Computed values

According to HSE06 hybrid DFT, strontium gallium tantalate (I4/m) has a mean atomic volume of 12.2 A^3/atom. Measurements on Sr2GaTaO6 (I4/m) find a volume of 12.27 Å³/atom (298 K, diffraction).
At the r2SCAN meta-GGA level, Hf2BeSiTe (P-6m2) shows a mean atomic volume of 17.8 A^3/atom.
At the r2SCAN meta-GGA level, spinel magnesium indium oxide shows a mean atomic volume of 12.8 A^3/atom.
According to r2SCAN meta-GGA, YPd2Ga3 (P6/mmm) has a mean atomic volume of 17.3 A^3/atom.